Calculated properties

At the LDA level, RuF2I2 (Cmmm) (remark: not the ground state) shows a largest single-site spin moment (m_max) of 0.344 μ_B.

According to HSE12s, Pt1 S2 Se2 V1 (Pm, #6) has a largest single-site spin moment (m_max) of 1.808 μ_B.

At the r2SCAN level, NpAl3 (Pm-3m) shows a largest single-site spin moment (m_max) of 3.538 μ_B. As measured, it has an ordered moment of 1.2 μB (AuCu3 type, for Np, neutron diffraction or Mössbauer).

According to PBEsol, gadolinium niobate (GdNbO4) (I41/a, #88) (ε_biax = +2.4% in the (001) plane) has a largest single-site spin moment (m_max) of 6.786 μ_B, an energy relative to the unstrained structure of 12.66 meV atom⁻¹ and a mean in-plane normal stress in the tension-positive convention of 6.733 GPa.

At the SCAN level, calcite-type nickel carbonate (remark: not the ground state) shows a largest single-site spin moment (m_max) of 1.717 μ_B. In experiments on NiCO3 (R-3c), the ordered moment is 1.9 μB (for Ni, at 4.5 K, by neutron diffraction, on a powder).

At the vdW-DF-cx level, SrMnIn3 intermetallic (Pm-3m, #221) (ε_[001] = +2%, uniaxial) shows a largest single-site spin moment (m_max) of 2.728 μ_B.

At the r2SCAN level, nickel tantalate (NiTa2O6) (P-421m, #113) shows a largest single-site spin moment (m_max) of 1.673 μ_B, a median optical transition energy E_med of 7.153 eV and a configurational energy (P42/mnm ordering taken as zero) of 17.24 meV atom⁻¹. As measured, NiTa2O6 (P42/mnm) has an ordered moment of 1.6 μB (for Ni, 1.5 K, neutron powder diffraction).

According to sX-LDA, Br4 Cl2 Rb2 V1 (I4/mmm, #139) (↑↑↓) has a largest single-site spin moment (m_max) of 1.291 μ_B.